Calculated properties

GGA-PBEsol predicts that Cr3Au5 [Cmmm] (-1.5% biaxial strain in the (001) plane) (remark: not the ground state) has a lattice constant a of 7.111 Å, a lattice constant b of 8.317 Å, a lattice constant c of 4.362 Å, a density of 14.68 g/cm³, a mean distance to the nearest neighbour of 2.716 Å and a shortest distance from Cr to its first shell of neighbours of 2.677 Å.

GGA-PBEsol predicts that CuPtK5O2 [P4/mmm] has a density of states within about 0.2 eV of the Fermi level of 0.985 states/eV per atom, a shear modulus (Hill average) of 12.29 GPa, a Young's modulus (Hill average) of 31.29 GPa, an elastic constant C11 of 47.65 GPa, an elastic constant C12 of 5.43 GPa and an elastic constant C13 of 8.21 GPa.

optB86b-vdW predicts that Ge2STe [R3m] (-0.75% biaxial strain in the (0001) plane) has a volume of 23.6 Å³/atom.

optPBE-vdW predicts that PbInRh4La4 [C2/m] (on the lattice of La4Rh4InGa) has a density of states within about 0.2 eV of the Fermi level of 0.846 states/eV per atom.

Experiment gives unstrained Ta2B (I4/mcm) a volume of 13.56 Å³/atom (diffraction). GGA-PBEsol gives Ta2B (ditantalum boride) [I4/mcm] (+4.5% biaxial strain in the (001) plane) a volume of 14.2 Å³/atom.

rSCAN predicts that CoIr3Ru2 [Amm2] has a density of states within about 0.2 eV of the Fermi level of 0.961 states/eV per atom, a spin polarisation near the Fermi level of 8.42 % and a largest spin moment on one atom of 1.801 μB.

GGA-PBEsol predicts that Y2Mg2O5 [P63/mmc] (on the lattice of Mg2Sc2O5) has a bulk modulus of 217 GPa.

r²SCAN+D3(BJ) predicts that Al6Se5S [P3m1] has a calculated band gap of 1.54 eV.

GGA-PBEsol predicts that Ni3CoFe3Mn [Imm2] (on the lattice of MnFe3PtNi3) has a mean distance to the nearest neighbour of 2.517 Å and a mean distance from the Co site to its 12 nearest neighbours of 2.532 Å.

r²SCAN predicts that GaMnPdHf [F-43m] has a density of states within about 0.2 eV of the Fermi level of 0.156 states/eV per atom, a mean Fermi velocity of 2.906 10⁵ m/s, a shear modulus (Hill average) of 79.54 GPa, a Young's modulus (Hill average) of 207.4 GPa, an elastic constant C11 of 264.8 GPa and an elastic constant C12 of 131.7 GPa.

r²SCAN predicts that Pb2Sc2Mg [P4/mbm] has a density of 7.174 g/cm³, a mean distance to the nearest neighbour of 2.942 Å, a lattice constant a of 7.574 Å, a lattice constant c of 4.266 Å and a mean distance from the Pb site to its 9 nearest neighbours of 3.049 Å.

Measurements on unstrained MoO3 (Pnma) find a volume of 12.68 Å³/atom (293 K, diffraction). r²SCAN+rVV10 predicts that orthorhombic molybdic oxide (+1.6% biaxial strain in the (010) plane) has a volume of 12.6 Å³/atom.

HSE06+D3 gives FeNb2S6 [Cm] (-1.6% uniaxial strain along [010]) a longest distance from Fe to its first shell of neighbours of 2.305 Å and a mean transverse strain of 0.390 %.

MACE-MPA-0 (machine-learned potential) predicts that Ni2Fe3Mn2 [I4mm] has a bulk modulus of 157 GPa.

r²SCAN gives Al2Cr3ZrC2 [P3m1] a density of states within about 0.2 eV of the Fermi level of 0.584 states/eV per atom, a shear modulus (Hill average) of 123.9 GPa, a Young's modulus (Hill average) of 300.3 GPa, an elastic constant C11 of 328.5 GPa, an elastic constant C12 of 78.61 GPa and an elastic constant C13 of 109.3 GPa.

r²SCAN predicts that Li4HF3 [Pm-3m] (-0.75% uniaxial strain along [111]) has an energy relative to the unstrained cell of 0.435 meV/atom and a uniaxial stress, positive in tension of -1.436 GPa.

r²SCAN predicts that Ru2MoNb3 [P4/mmm] (+1% biaxial strain in the (001) plane) has a lattice constant a of 3.220 Å, a lattice constant c of 9.430 Å, a density of 9.797 g/cm³, a mean distance to the nearest neighbour of 2.742 Å, a shortest distance from Mo to its first shell of neighbours of 2.750 Å and a longest distance from Mo to its first shell of neighbours of 2.750 Å.

SevenNet-l3i5 (machine-learned potential) predicts that fluorite-type nickel disilicide (+1.5% biaxial strain in the (001) plane, other dimensions held) has an energy relative to the unstrained cell of 5.498 meV/atom and a mean in-plane stress, positive in tension of 4.168 GPa.

GGA-PBEsol gives RhCo5Ir3 [Imm2] (remark: doubtful) a volume of 11.9 Å³/atom.

r²SCAN gives Ga2PtLa [Cmmm] (-4.5% biaxial strain in the (010) plane) (remark: doubtful: two programs disagree under PBEsol) an energy relative to the unstrained cell of 56.23 meV/atom.

mBEEF predicts that SrGe2P2 [R-3m] (+1.5% uniaxial strain along [0001]) (remark: doubtful: the gap is so narrow that the bands may be crossed or inverted) has a calculated smallest direct gap of 0.194 eV.

PET-OMat-S (machine-learned potential) predicts that Al4CdP4Te [R3m] has a bulk modulus of 69 GPa.

AM05 gives L10 RhTi (+2% biaxial strain in the (001) plane) a density of states within about 0.2 eV of the Fermi level of 1.335 states/eV per atom and a mean Fermi velocity of 3.430 10⁵ m/s.

HSE06 predicts that SrLa2TiO6 [R-3] has a formation energy of -3.35 eV/atom.

r²SCAN predicts that CoCu3Pt4 [P4/mmm] has a calculated band gap of 0.00 eV.

PET-MAD-S 1.6 (machine-learned potential) predicts that HgIn4S3 [P2/c] (remark: without LO-TO splitting) has a highest zone-center phonon of 191 cm-1.

LDA predicts that GaMo3C2 [P63/mmc] has a density of states within about 0.4 eV of the Fermi level of 0.685 states/eV per atom.

LDA predicts that Sc2GeSe4 [C2/m] (remark: doubtful: it includes the strain energy of another functional's geometry) has a formation energy of -1.25 eV/atom.

GGA-PBEsol gives Hf4FeCu3 [Pmmm] (+2.4% biaxial strain in the (001) plane) a lattice constant a of 3.188 Å, a lattice constant b of 4.640 Å, a lattice constant c of 8.816 Å, a density of 12.23 g/cm³, a mean distance to the nearest neighbour of 2.693 Å and a shortest distance from Cu to its first shell of neighbours of 2.702 Å.

Experiment gives unstrained LiNbO2 (P63/mmc) a volume of 9.66 Å³/atom (diffraction). HSE06 gives LiNbO2 (lithium niobite) [P63/mmc] (+1.5% uniaxial strain along [1-100]) a volume of 9.5 Å³/atom.

GGA-PBEsol gives Co8Fe [I4/mmm] (-1% uniaxial strain along [100]) a volume of 10.4 Å³/atom.

HSE06 predicts that ZnCd2Mg2S5 [R3m] has a calculated smallest direct gap of 2.325 eV.